Computed values

formula & symmetry & case & measured & method & remark & calculated band gap [eV] \\
\hline
Zr3Ti3Si2P & P-62m & - & - & r2SCAN+SOC & - & 0.00 \\
Ca2RhNiZn & Imm2 & at 9 GPa & - & HISS & - & 0.00 \\
Z phase (CrNbN) & - & uniaxial [001] strain of +1% & - & HSE06 & - & 0.00 \\
VNbTaSi₆ & P2 & - & - & r2SCAN & - & 0.00 \\
Pd2Ga3 & P-3m1 & - & - & HSE06 & - & 0.00 \\
HgMgO₂ & R-3m & uniaxial [0001] strain of +2.4% & - & HSE06 & - & 3.04 \\
MgCd3S2Se2 & R3m & - & - & HISS & - & 2.21 \\
CeNI & P4/nmm & - & - & HSE06+D3(BJ) & - & 2.24 \\
CsClF₆ & R-3m & - & - & HSE06 & - & 4.64 \\
In7AlN4P4 & P3m1 & - & - & HSE06 & - & 0.00 \\
RuZr₂Mg₃ & P4/mmm & - & - & r2SCAN+SOC & - & 0.00 \\
AlIn₂AsSb₂ & P3m1 & biaxial ε∥ = -1%, (0001) plane & - & HSE06 & - & 0.21 \\
L12 TiAl3 & Pm-3m & +4.5% shear strain between [110] and [001] & unstrained TiAl3 (phase not stated): band gap 0 eV (metallic, no gap) & TM & - & 0.00 \\
Al₃NAs₂ & I-4m2 & pressure: 12 GPa & - & HSE06 & - & 1.35 \\
Al₄CuRh & P4/mcc & - & - & LDA & - & 0.00 \\
Ga₂Hf₄CN & P-3m1 & - & - & HSE06 & - & 0.00 \\
Mo₂ZrN & P4/nmm & - & - & rSCAN & - & 0.00 \\
cubic SrCl₂ & - & uniaxial [110] strain of -0.8% & unstrained SrCl2 (Fm-3m): band gap 7.5 eV & evGW0@r2SCAN & - & 8.21 \\
Cu₄Zn₅ & I4/mmm & pressure: 4 GPa & - & HSEsol & - & 0.00 \\
CdAg₂GeS₂TeSe & P1 & - & - & DD-RSH-CAM & - & 1.27 \\
Mg₄ClF₇ & Pm & - & - & HSE06 & - & 5.89 \\
InBiO₃ & R3c & - & - & HSE06 & - & 4.25 \\
HfSe₂ & R-3m & pressure: 2 GPa & HfSe2 (CdI2-type layered hexagonal, P-3m1) at ambient pressure: band gap 1.22 eV (single crystal, 300 K, optical absorption) & HSE06+D3 & doubtful: two programs disagree under rev-vdW-DF2 & 0.78 \\
AuKC₂ & P4₂/mmc & biaxial ε∥ = +2.4%, (001) plane & - & r2SCAN & - & 2.43 \\
Bi₂S₂Te & C2/m & under uniaxial strain of +1.5% in the [100] direction, other dimensions fixed & - & r2SCAN+D3(BJ) & - & 1.37 \\
BaAu3Ga & I4mm & - & - & PBEsol & - & 0.00 \\
SICl & P1 & - & - & HSE06+D3 & - & 2.61 \\
GaTi₃ & P6₃/mmc & in the Ti₃Sn lattice & - & PBEsol+DMFT & - & 0.00 \\
GaAl6P4As3 & R3m & -2% biaxial strain in the (11-20) plane & - & r2SCANh & - & 1.88 \\
GaBa & R-3m & uniaxial [11-20] strain of -3% & - & HISS & - & 0.00 \\
AuCu5 & P-62m & on the lattice of AuZn5 & - & r2SCAN+SOC & - & 0.00 \\
Ti₂Si₃C₅ & P3m1 & in the W₂Si₃C₅ lattice & - & evGW0@r2SCAN & - & 1.06 \\